Calculated properties

According to SevenNet-0+D3(BJ) (machine-learned potential), monoclinic BiSb3SeTe5 (space group #8) (biaxially strained by -4.5% in the (100) plane) has an atomic volume of 29.9 Å³/atom. At the GFN1-xTB (tight binding) level, monoclinic ordered Zr0.2Ti0.8N (space group #12) (under uniaxial strain of -1% in the [010] direction) shows a strain-induced change in total energy of 0.641 meV per atom and a uniaxial stress σ (positive in tension) of -3.299 GPa. According to PET-OMAD-S (machine-learned potential), cubic CaF2 (space group #225) (under uniaxial strain of +0.75% in the [110] direction) (remark: without LO-TO splitting) has a top zone-centre optical mode of 317 cm-1. Experiment gives unstrained CaF2 (fluorite, Fm-3m) a highest zone-centre phonon of 323 cm⁻¹ (single crystal, 300 K, Raman spectroscopy). According to DFT (PBEsol), cubic Ba2ZrSnO6 (space group #225) (pressurized to 8 GPa) has a cell length a of 8.177 Å, a mass per unit volume of 7.054 g/cm3, a mean distance to the closest neighbouring atom of 2.209 Å, a minimum distance from Ba to its nearest neighbors of 2.891 Å, a longest Ba–neighbour distance in the first coordination sphere of 2.891 Å and a volumetric change of -4.423 %. At the MACE-MPA-0 (machine-learned potential) level, hexagonal ThHg2 (space group #194) (biaxially strained by -2.4% in the (10-10) plane) shows an atomic volume of 25.1 Å³/atom. When unstrained ThHg2 (P63/mmc) is measured, the volume is 24.96 Å³/atom (diffraction). At the DFT-LDA level, rhombohedral Cu5F3Cl2 (space group #166) (pressurized to 3 GPa) shows an atomic volume of 11.6 Å³/atom. At the MACE-MPA-0 (machine-learned potential) level, SnPbS2 (space group Fd-3m) shows an atomic volume of 26.2 Å³/atom. At the SevenNet-l3i5+D3(BJ) (machine-learned potential) level, Mg2Zn2S3Se (space group P3m1) (+1.6% biaxial strain in the (0001) plane) shows an atomic volume of 22.1 Å³/atom. According to DFT (PBEsol), orthorhombic NbMo5 (space group #65) (biaxially strained by +2% in the (001) plane) has a calculated E_gap of 0.00 eV. At the PBE+U level, Ca7NiPt2O12 (space group R32) shows a highest spin magnetic moment among all atomic sites of 1.770 μB. According to SevenNet-0 (machine-learned potential), trigonal Ce2ZrSe6 (space group #164) (remark: doubtful: it relaxed to a cell whose proportions differ from the given one's by over 8%) has a bulk modulus B_0 of 57 GPa. According to DFT-LDA, hexagonal MgS (space group #186) (biaxially strained by +1% in the (0001) plane) has an average electron effective mass of 0.25 m_0. At the MACE-MPA-0 (machine-learned potential) level, monoclinic In6PAs5 (space group #8) shows a formation energy per atom of -0.24 eV atom⁻¹. According to PBE+U, SrCr4O8 (space group R-3m) has a formation energy per atom of -2.36 eV atom⁻¹. At the DFT (PBEsol) level, Cd4STe3 (space group Pm) shows a formation energy per atom of -0.31 eV atom⁻¹. According to DFT (PBEsol), PbHgTe2 (space group R-3m) has a mass per unit volume of 9.155 g/cm3, a mean distance to the closest neighbouring atom of 3.077 Å, a cell length a of 4.416 Å, a unit-cell parameter c of 21.36 Å and an average distance from the Hg site to its 6 nearest neighbors of 3.043 Å. According to SCAN, trigonal TaNbCN (space group #156) (pressurized to 2.5 GPa) has an atomic volume of 10.7 Å³/atom. At the PBE+D3(BJ) level, monoclinic ordered Hf0.75Zr0.25Se2 (space group #12) (biaxially strained by -1.6% in the (100) plane) shows a cell length a of 25.22 Å, a unit-cell edge length b of 3.664 Å, a unit-cell parameter c of 6.334 Å, a mass per unit volume of 7.375 g/cm3, a mean distance to the closest neighbouring atom of 2.656 Å and a minimum distance from Se to its nearest neighbors of 2.653 Å. According to DFT (PBEsol), an ultrathin sheet of CdI2 (under an in-plane biaxial strain of +0.75%) has a lowest zone-center optical phonon frequency (negative if imaginary) of 51.73 cm-1. At the DFT-LDA level, tetragonal ZrSe2 (space group #137) shows a lowest zone-center optical phonon frequency (negative if imaginary) of -44.83 cm-1. According to DFT (r2SCAN), tetragonal Ti2ScAlO6 (space group #123) has a magnetic moment per atom of 0.20 μB per atom. According to PET-OMat-S (machine-learned potential), tetragonal Ba2FeTaO6 (space group #123) (biaxially strained by -2% in the (001) plane) (remark: not the ground state) has an atomic volume of 13.6 Å³/atom. According to DFT-LDA, trigonal Ta3Nb2VN6 (space group #143) (biaxially strained by +2.4% in the (0001) plane) has a calculated E_gap of 0.00 eV. According to DFT (PBE), tetragonal Pb2HfZrO6 (space group #123) has a calculated direct band gap of 2.364 eV. According to DFT (PBEsol), ilmenite-type LiNbO3 has a lowest zone-center optical phonon frequency (negative if imaginary) of 169.4 cm-1. According to HSE06@PBE, monoclinic Sn2SiGe3N8 (space group #8) has a calculated direct band gap of 2.336 eV. According to DFT (PBE), tetragonal TaSi4Ge5 (space group #119) has a density of states within about 0.2 eV of the Fermi energy of 0.435 states/eV per atom. According to DFT (PBE), a sheet of PbI2 has a lowest zone-center optical phonon frequency (negative if imaginary) of 53.08 cm-1. According to DFT-LDA, orthorhombic NbW2MoSe8 (space group #25) (uniaxial [001] strain of -3.6%, laterally clamped) (remark: doubtful: the average over energy may be far from the value at the Fermi level itself, and can even change the other way) has a density of states within about 0.4 eV of the Fermi energy of 0.286 states/eV per atom. According to optB88-vdW, rock-salt HfN has a density of states within about 0.2 eV of the Fermi energy of 0.300 states/eV per atom, an average band velocity magnitude at E_F of 11.08 10⁵ m/s, a G_VRH of 155.6 GPa, a Hill-averaged Young's modulus of 393.0 GPa, a second-order elastic constant C11 of 606.2 GPa and a second-order elastic constant C12 of 110.8 GPa. Measurements on it find a shear modulus of 174 GPa (rock salt), a Young's modulus of 420 GPa (ceramic, 298 K, 5% porosity), a C11 of 679 GPa (295 K, neutron scattering) and a C12 of 119 GPa (rock salt). At the DFT-LDA level, orthorhombic Ge8SiC (space group #44) (+1.12% shear deformation between [100] and [010]) shows a density of states within about 0.2 eV of the Fermi energy of 0.102 states/eV per atom. According to DFT (PBEsol), cubic perovskite LaAlO3 (+1.12% shear deformation between [001] and [110]) has a calculated E_gap of 3.41 eV. As measured, unstrained LaAlO3 (amorphous) has a band gap of 5.6 eV.